DFT results

| Formula | Space group | Theory | Remark | Result | experimental value |
|---|---|---|---|---|---|
| barium magnesium chloride Ba₂MgCl₆ | I4/mmm | r²SCAN+rVV10 | - | calculated bandgap 5.22 eV | - |
| CdGa2I2Br6 | P-3 | rev-vdW-DF2 | - | density 4.15 g/cm³; energy relative to competing phases 58 meV/atom | - |
| CsPb2Ta3O10 | P4/mmm | HSE06 | - | calculated bandgap 3.16 eV | - |
| famatinite Cu₃SbS₄ | - | HSE06 | - | calculated min. direct gap 0.83 eV; density 4.64 g/cm³; energy relative to competing phases -39 meV/atom | band gap = 0.74 eV (famatinite, 298 K), density = 4.687 g/cm³ (famatinite, 298 K, mineral, pycnometric) |
| AlSe | P63/mmc | a calculation of effective masses (r²SCAN on HSE06's structure, without spin-orbit coupling) | - | minimum eigenvalue of the hole effective-mass tensor 0.44 m₀; effective hole mass mh* along the direction of largest mass 3.93 m₀; vertical energy spacing from the valence band edge to the next band below 0.48 eV; minimum energy separation to the next conduction band for states near the CBM 0.03 eV; smallest energy separation to the next band among states near the valence band maximum 0.23 eV | - |
| LaIBr₂ | P2₁/m | HSE06 | - | calculated min. direct gap 3.85 eV | - |
| titanium nickel germanide TiNiGe | Pnma | r2SCAN | - | magnetic moment 0.00 μB/atom | - |
| tetragonal GeS2 | I-42d | r²SCAN+rVV10 | - | formation enthalpy -0.40 eV per atom | GeS2 (P21/c): formation enthalpy = -125 kJ/mol (at 298 K, by fluorine bomb calorimetry) |
| TlTaBr8 | P-1 | r²SCAN, of the electrons alone, at long wavelengths | - | birefringence 0.533; refractive index (RI) 2.258 | - |
| Tl3BiAs2 | P3m1 | r2SCAN | - | formation enthalpy 0.05 eV per atom | - |
| BiSeBr | Pnma | derived from G0W0 from r²SCAN (with r²SCAN's spin-orbit coupling added) | - | calculated distance of the quasiparticle gap (G₀W₀ with SOC) from 1.7 eV 0.03 eV | - |
| lanthanum osmium silicide LaOs₃Si₂ | P6/mmm | r2SCAN | - | V/N 16.9 Å^3/atom | - |
| Li5InB3 | C2/m | r2SCAN | - | magnetic moment 0.00 μB/atom | - |
| RhH2 | Fm-3m | PBEsol | - | formation enthalpy -0.07 eV per atom | - |
| MgAl₂SiO₆ | R3 | r2SCAN | - | density 3.95 g/cm³; energy relative to competing phases 111 meV/atom; atomization energy per atom 6.14 eV per atom | - |
| Li₄BaZn₄ intermetallic | P-3m1 | PBEsol | - | density 4.23 g/cm³; density of states at the Fermi level 0.52 per eV per atom | - |
| barium thorium gold antimonide BaThAu₂Sb₂ | P-6m2 | PBEsol | - | formation enthalpy -0.92 eV per atom | - |
| CeBeB | P-62m | r²SCAN, from the Fermi surface | - | average unscreened plasma frequency 2.05 eV | - |
| Yb4MgRh6Sb6 | Im-3m | r2SCAN | the magnetic order is undecided | largest atom-resolved magnetic moment 0.25 Bohr magnetons; saturation magnetisation μ_0M_s 0.03 T; spin polarization ratio at the Fermi energy (absolute value) 82 %; FM stabilisation energy against the most favourable competing order 1 meV per magnetic atom | - |
| Mg₂Cd intermetallic | I4₁/amd | r2SCAN | - | planar-surface αs 12 %; LSPR quality factor −ε′/ε″ (λ = 300 nm) 4.49; reflectivity at 300 nm 87 %; T_vis (daylight, 10 nm thick film) 21 % | - |
| lithium antimonide Li₅Sb₄ | C2/m | r²SCAN+rVV10 | - | V/N 21.6 Å^3/atom | - |
| silver scandium sulfide AgScS₂ | R3m | r²SCAN+rVV10 | - | V/N 20.6 Å^3/atom | - |
| thorium beryllium silicide ThBeSi | P6₃/mmc | r²SCAN+rVV10 | - | magnetic moment 0.00 μB/atom | - |
| Cd₃PI₃ | Pmm2 | G0W0 with spin-orbit coupling | - | calculated bandgap 2.51 eV | - |